cubic Ti6PtGa [No. 200]; r²SCAN; L*: 82; colour parameter a*: 4; b* (CIELAB color): 9; C*ab: 10
hexagonal La2NiBeI [No. 187]; r²SCAN+rVV10; L*: 74; colour parameter a*: -2; b* (CIELAB color): 4; C*ab: 4
Li3Ni2RuO6 [C2/m]; HSE06; largest magnitude of the magnetisation integrated over one Ru-centred atomic sphere: 1.71 μB; largest magnitude of the magnetisation integrated over one Ni-centred atomic sphere: 1.66 μB
SrLaPd2P2 [P63/mmc]; r²SCAN (remark: metallic, and in good metals electrons carry most of the heat); B/G: 2.17; P-wave velocity VP: 4.79 km s⁻¹; vt: 2.56 km s⁻¹; mean acoustic wave velocity: 2.86 km s⁻¹; Debye temperature: 306 K; minimum lattice thermal conductivity κ_min: 0.71 W/(m·K)
cubic V4Ni2N [No. 227]; r²SCAN; Vzz(Ni): -4.11 ×10²¹ V/m²; (Vxx − Vyy)/Vzz at the Ni site: 0.15; size of the Ni NMR quadrupolar coupling CQ: 16.1 MHz; Ni NQR frequency ν_NQR (highest line): 8.09 MHz; Vzz(N): 0.23 ×10²¹ V/m²; (Vxx − Vyy)/Vzz at the N site: 0.15
CaV2O4 [C2221]; r²SCAN+U; Bader partial charge averaged over Ca sites: 1.56 e; Bader partial charge averaged over V sites: 1.91 e; Bader partial charge averaged over O sites: -1.34 e
Ba3Pt2Zn4 [C2/m]; r²SCAN; ε″ (interband, 3 eV): 7.1; ε″ (interband, 5 eV): 3.0
CaAlGe [P63/mmc]; r²SCAN; Al 3p orbital occupancy per atom: 2.3; barycentre of the filled part of the Al 3p band referenced to the Fermi energy: -3.80 eV; Ge 4s orbital occupancy per atom: 1.4; barycentre of the filled part of the Ge 4s band referenced to the Fermi energy: -9.33 eV; Ge 4p orbital occupancy per atom: 3.6; barycentre of the filled part of the Ge 4p band referenced to the Fermi energy: -3.09 eV
tetragonal ZrInBi2 [No. 123]; r²SCAN+rVV10; average Bader volume per Zr atom: 18.0 Å^3; average Bader volume per In atom: 24.4 Å^3; average Bader volume per Bi atom: 30.9 Å^3
Y2ScP2 [P4/mbm]; r²SCAN; L*: 68; colour parameter a*: 1; b* (CIELAB color): 0.00; C*ab: 1
cubic Sr2Ca6Ru [No. 225]; r²SCAN (remark: metallic, and in good metals electrons carry most of the heat); B/G: 2.18; P-wave velocity VP: 3.36 km s⁻¹; vt: 1.79 km s⁻¹; mean acoustic wave velocity: 2.00 km s⁻¹; Debye temperature: 172 K; minimum lattice thermal conductivity κ_min: 0.32 W/(m·K)
CaRhZnGe2 [I-4m2]; r²SCAN; Fermi-level density of states: 0.51 per eV per atom
Sc2HfN3 [P-3m1]; r²SCAN; unscreened intraband plasma energy: 5.36 eV; minimum principal-axis bare plasma energy ħω_p,min: 4.58 eV; lowest plasmon frequency: 2.09 eV; width of the transparency window above the plasmon: 0.75 eV; localized surface plasmon resonance quality factor −ε1/ε2 at 633 nm: 2.4; solar absorptance of an opaque sample: 38 %
rhombohedral CsAtCl6 [No. 166]; r²SCAN + SOC; r2SCAN+SOC band gap: 1.54 eV
tetragonal Ti3Mn2Fe [No. 123]; r²SCAN; 450 nm reflectance: 47 %; 550 nm reflectance: 46 %; 633 nm reflectance: 47 %; 650 nm reflectance: 48 %
rhombohedral CaNiTi(PO4)3 [No. 161]; r²SCAN+U; average Bader volume per Ca atom: 13.2 Å^3; average Bader volume per Ni atom: 7.8 Å^3; average Bader volume per Ti atom: 6.8 Å^3; average Bader volume per P atom: 2.8 Å^3; average Bader volume per O atom: 15.7 Å^3
ZrIr [Pnma]; r²SCAN; atomic volume: 18.4 Å³ per atom [experiment: ZrIr (Pm-3m): volume 18.26 Å³/atom (diffraction)]
cubic HfCo4Zn [No. 216]; r²SCAN; volume-normalized absorption cross section of a small nanosphere in water (400–700 nm): 14 μm²/μm³; volume-normalized absorption cross section of a small nanosphere in water (700–1350 nm): 4.5 μm²/μm³
monoclinic PbHf(AsO4)2 [No. 12]; r²SCAN shifted to the HSE06 gap + SOC; real part of the refractive index for E ∥ b at 589 nm: 1.86; 589 nm refractive index along an indicatrix axis inclined at 13° to a: 1.91; refractive index n for 589 nm light polarised at 12° to the c axis: 1.94
tetragonal NiPd2Pt [No. 99]; r²SCAN; bulk modulus B0: 207 GPa
orthorhombic Ta3Mo [No. 65]; r²SCAN; real part ε1 of the complex permittivity for 633 nm light: -2.0; imaginary part of the dielectric function at 633 nm: 15
K3Eu(PO4)2 [P21/m]; r²SCAN; calculated band-gap energy: 0.45 eV
orthorhombic In2MoTeO8 [No. 65]; HSE06; calculated band-gap energy: 0.30 eV
MnZrS3 [P21/m]; r²SCAN + SOC; MCA constant: 0.10 MJ/m³; MAE: 0.061 meV per magnetic atom
monoclinic Ca8Ga2Ge [No. 12]; r²SCAN; Fermi-level density of states: 0.38 per eV per atom
double perovskite Pr2CoTiO6; r²SCAN+U; splitting between the top valence band and the next same-spin band: 0.00 eV
tetragonal CoPt5Bi [No. 123]; r²SCAN; atomic volume: 17.3 Å³ per atom
hexagonal Mg3IrPd2Ga3 [No. 189]; r²SCAN; real part ε1 of the complex permittivity for 633 nm light: -12; imaginary part of the dielectric function at 633 nm: 14
Ag4Au5 [I4/mmm]; r²SCAN; plasma frequency ωp: 7.28 eV; √⟨v_F²⟩: 11.9 ×10⁵ m/s; λ × ρ0: 11.6 ×10⁻¹⁶ Ω m²; minimum plasma energy ħω_p: 7.27 eV; plasma frequency along the direction where it is highest: 7.31 eV; ρ × λ (best axis): 11.4 ×10⁻¹⁶ Ω m²
tetragonal ZrTa2Nb [No. 123]; r²SCAN; spectral width of the hyperbolic regime: 0.00 eV; interband ε2 averaged over 800–2500 nm: 37
Zr6TiZn5 [Cmmm]; r²SCAN; orbital-resolved DOS at EF for Zr 4d (eV⁻¹ per Zr atom): 0.81; orbital-resolved DOS at EF for Ti 3d (eV⁻¹ per Ti atom): 0.40; orbital-resolved DOS at EF for Zn 3d (eV⁻¹ per Zn atom): 0.011
tetragonal BaZn2AlSi [No. 107]; r²SCAN; size of the Zn NMR quadrupolar coupling CQ: 11.0 MHz; Zn NQR frequency ν_NQR (highest line): 3.22 MHz; Vzz(Al): -0.27 ×10²¹ V/m²; (Vxx − Vyy)/Vzz at the Al site: 0.00; size of the Al NMR quadrupolar coupling CQ: 0.954 MHz; Al NQR frequency ν_NQR (highest line): 0.286 MHz